Simulation summary

Measurements on SiSe2 (Ibam) find a volume of 28.25 Å³/atom (diffraction).
Task: estimate the MACE-MPA-0+D3(BJ) (machine-learned potential) result for SiSe₂ (space group P3̄m1, #164).
Answer: volume 21 Å³/atom

Task: estimate the DFT (r2SCAN) result for Sc₂Zn intermetallic (space group I4/mmm, #139).
Answer: volume 21 Å³/atom

Q: What does DFT (PBEsol) give for the tantalum aluminum germanide TaAlGe (space group Cmcm, #63)?
A: The volume is 16 Å³/atom.

Task: estimate the DFT (r2SCAN) result for Li3Sc3Pd2PtSi3 (space group Imm2).
Answer: volume 15 Å³/atom

Task: estimate the GAM result for Si₁₃C (space group Imm2, #44) (pressure: 15 GPa).
Answer: volume 16 Å³/atom

Task: estimate the r²SCAN+D3(BJ) result for Ti3PtS6Se2 (space group P3m1).
Answer: volume 20 Å³/atom

Task: estimate the rev-vdW-DF2 result for TiMo₂S₂Se₄ (space group P3m1, #156).
Answer: volume 20 Å³/atom

Experimentally, BaTiO3 (R3m) has a volume of 12.84 Å³/atom (diffraction).
Q: What does DFT (PBEsol) give for BaTiO3 (space group I4/m)?
A: The volume is 15 Å³/atom.

Experimentally, unstrained CuMoO4 (P-1) has a volume of 12.68 Å³/atom (diffraction).
Q: What does DFT (r2SCAN) give for the copper molybdenum oxide CuMoO₄ (space group Cmcm, #63) (uniaxial strain ε = +2.4% along [100])?
A: The volume is 13 Å³/atom.

Task: estimate the MACE-MPA-0 (machine-learned potential) result for the yttrium scandium aluminum nitride YScAl₄N₆ (space group Pm, #6) (uniaxial strain ε = +1.2% along [001]).
Answer: volume 11 Å³/atom

Q: What does DFT (PBEsol) give for the hafnium platinum boride Hf₂Pt₆B (space group Fm3̄m, #225)?
A: The volume is 15 Å³/atom.

Task: estimate the DFT (PBEsol) result for MnFe₅GeGa (space group Amm2, #38).
Answer: volume 11 Å³/atom

In the lab, Li2UO4 (Pnma) shows a volume of 11.73 Å³/atom (diffraction).
Q: What does MS-PBEl give for the lithium uranium oxide Li₂UO₄ (space group Cmmm, #65)?
A: The volume is 13 Å³/atom.

Task: estimate the PET-OMAD-S (machine-learned potential) result for B₅P₂As₂Sb (space group R3m, #160).
Answer: volume 14 Å³/atom

Q: What does bond-order (force field) give for ordered Cd₀.₅Zn₀.₅Te (space group R3m, #160)?
A: The volume is 31 Å³/atom.

Task: estimate the PET-OMAD-S (machine-learned potential) result for Sn₅S₂SeTe₂ (space group R3̄m, #166) (-0.8% isotropic strain within the (0001) plane).
Answer: volume 27 Å³/atom